DFT results

Q: What does HSE give for tetragonal LaAgAuGa₂ (P4/nmm)?
A: The energy of formation is -0.56 eV/atom.

Task: estimate the mBJ result for rhombohedral strontium nitride iodide (Sr₂NI) (R3̄m).
Answer: mean electron mass 0.56 m_e

Task: estimate the SevenNet-0 (machine-learned potential) result for tetragonal Ag₂CuRu₂ (I4/mmm).
Answer: lowest optical phonon at the zone centre (negative if imaginary) 33.17 cm⁻¹

Task: estimate the r²SCAN result for rhombohedral Ge₃Si₄C₃ (R3m).
Answer: lattice constant a 3.434 Å, lattice constant c 44.03 Å, density 4.058 g/cm³, mean distance to the nearest neighbour 1.991 Å, shortest distance from Ge to its first shell of neighbours 2.089 Å and longest distance from Ge to its first shell of neighbours 2.419 Å

Q: What does PET-OMat-S (machine-learned potential) give for monoclinic Al₄Se₃S₂ (C2/m)?
A: The lowest optical phonon at the zone centre (negative if imaginary) is 88.12 cm⁻¹.

Q: What does PBEsol+DMFT give for monoclinic Fe₂Pt₃Ni₂ (Cm)?
A: The largest lasting moment of a d shell in the paramagnet is 2.719 μB and the largest instantaneous moment of a d shell is 2.892 μB.

Task: estimate the EAM (force field) result for dhcp Al (P63/mmc) (+1.5% biaxial strain in the (0001) plane).
Answer: volume 16.9 Å³/atom
In experiments on unstrained Al (Fm-3m), the volume is 16.41 Å³/atom (diffraction).

Q: What does rMS-RPBEl give for orthorhombic YCu₄Ga (Cmmm)?
A: The density of states within about 0.2 eV of the Fermi level is 0.468 states/eV per atom.

Task: estimate the HSE result for tetragonal MgRhCo₂C (P4/mmm) (remark: doubtful: it includes the strain energy of another functional's geometry).
Answer: energy of formation -0.18 eV/atom

Task: estimate the GGA-PBEsol result for orthorhombic TbPtC₂ (Amm2) (+1% uniaxial strain along [100]).
Answer: volume 13.7 Å³/atom

Task: estimate the r²SCAN result for triclinic H₃Se₂ (P1).
Answer: mean electron mass 0.62 m_e

Q: What does HSEsol give for orthorhombic TaNb₃O₈F₄ (Pmm2)?
A: The computed smallest direct gap is 3.397 eV.